First-principles data

When orthorhombic B1 Ga1 O4 Sn1 [Pnma, No. 62] (calculated at 600 K) is calculated with r2SCAN, the lattice thermal conductivity is 2.7 W/(m K), the isotopically pure lattice thermal conductivity is 2.8 W/(m K), the lattice thermal conductivity in 100 nm grains is 2.1 W/(m K), the lattice thermal diffusivity is 0.91 mm²/s, the isochoric heat capacity is 2.99 MJ/(m³ K) and the heat capacity weighted anharmonic linewidth percent of frequency is 4.1.
We ran r2SCAN+U on monoclinic Al1 Fe1 O5 P1 [P21/c, No. 14] (calculated at 300 K) and found that its lattice thermal conductivity is 6.3 W/(m K), its isotopically pure lattice thermal conductivity is 6.3 W/(m K), its lattice thermal conductivity in 100 nm grains is 3.9 W/(m K), its lattice thermal diffusivity is 3.0 mm²/s, its isochoric heat capacity is 2.10 MJ/(m³ K) and its heat capacity weighted anharmonic linewidth percent of frequency is 1.6.
We ran r2SCAN on Na2YbGeO4 [I-42m] (at 300 K) and found that its lattice thermal conductivity (a) is 7.0 W/(m K), its lattice thermal conductivity (b) is 7.0 W/(m K) and its lattice thermal conductivity (c) is 4.3 W/(m K).
When monoclinic Ca2 O6 Os1 Sc1 [P21/c, No. 14] (calculated at 600 K) is calculated with r2SCAN, the lattice thermal conductivity (a) is 3.3 W/(m K), the lattice thermal conductivity (b) is 3.3 W/(m K) and the lattice thermal conductivity (c) is 3.5 W/(m K).
When monoclinic O4 Sc1 Y1 [Cm, No. 8] (calculated at 300 K) is calculated with r2SCAN, the lattice thermal conductivity (a) is 14 W/(m K), the lattice thermal conductivity (b) is 12 W/(m K) and the lattice thermal conductivity (c) is 11 W/(m K).
When triclinic Ag1 C2 Mg1 O6 [P-1, No. 2] (calculated at 300 K) is calculated with r2SCAN, the lattice thermal conductivity (a) is 8.6 W/(m K), the lattice thermal conductivity (b) is 6.4 W/(m K) and the lattice thermal conductivity (c) is 6.2 W/(m K).
We ran r2SCAN+rVV10 on trigonal Pt1 S1 Se1 [P3m1, No. 156] (calculated at 300 K) and found that its lattice thermal conductivity is 56 W/(m K), its isotopically pure lattice thermal conductivity is 59 W/(m K), its lattice thermal conductivity in 100 nm grains is 22 W/(m K), its lattice thermal diffusivity is 29 mm²/s, its isochoric heat capacity is 1.91 MJ/(m³ K) and its heat capacity weighted anharmonic linewidth percent of frequency is 0.30.
When orthorhombic Co1 Ge1 Ni1 O4 [Imma, No. 74] (calculated at 300 K) is calculated with r2SCAN+U, the lattice thermal conductivity (a) is 28 W/(m K), the lattice thermal conductivity (b) is 30 W/(m K) and the lattice thermal conductivity (c) is 28 W/(m K).
When wurtzite BeO (calculated at 600 K) is calculated with r2SCAN, the lattice thermal conductivity is 140 W/(m K), the isotopically pure lattice thermal conductivity is 140 W/(m K), the lattice thermal conductivity in 100 nm grains is 97 W/(m K), the lattice thermal diffusivity is 29 mm²/s, the isochoric heat capacity is 4.97 MJ/(m³ K) and the heat capacity weighted anharmonic linewidth percent of frequency is 0.73.
When Ag2PdCr2S6 [C2/m] (at 300 K) is calculated with r2SCAN, the lattice thermal conductivity is 5.5 W/(m K), the isotopically pure lattice thermal conductivity is 5.6 W/(m K), the lattice thermal conductivity in 100 nm grains is 4.2 W/(m K), the lattice thermal diffusivity is 3.0 mm²/s, the isochoric heat capacity is 1.81 MJ/(m³ K) and the heat capacity weighted anharmonic linewidth percent of frequency is 2.9.
When tetragonal Mo1 O6 Y2 [I41/acd, No. 142] (calculated at 300 K) is calculated with r2SCAN, the lattice thermal conductivity (a) is 3.0 W/(m K), the lattice thermal conductivity (b) is 3.0 W/(m K) and the lattice thermal conductivity (c) is 1.6 W/(m K).
As measured, KZnF3 (Pm-3m) has a thermal conductivity of 5.5 W/(m K) (295 K). We ran r2SCAN on cubic perovskite KZnF3 (calculated at 300 K) and found that its lattice thermal conductivity is 3.3 W/(m K), its isotopically pure lattice thermal conductivity is 3.3 W/(m K), its lattice thermal conductivity in 100 nm grains is 3.0 W/(m K), its lattice thermal diffusivity is 1.2 mm²/s, its isochoric heat capacity is 2.81 MJ/(m³ K) and its heat capacity weighted anharmonic linewidth percent of frequency is 6.1.